How well do first-principles methods describe LaSbTe (P4/nmm)?

Lattice constant a: calculated: DFT-PBEsol 4.362 Å; DFT-PBE 4.423 Å; DFT (r2SCAN) 4.413 Å | expt.: 4.399 Å (single crystal, 273 K, single-crystal X-ray diffraction); 4.44 Å
Lattice constant c: calculated: DFT-PBEsol 9.477 Å; DFT-PBE 9.643 Å; DFT (r2SCAN) 9.742 Å | expt.: 9.566 Å (single crystal, 273 K, single-crystal X-ray diffraction)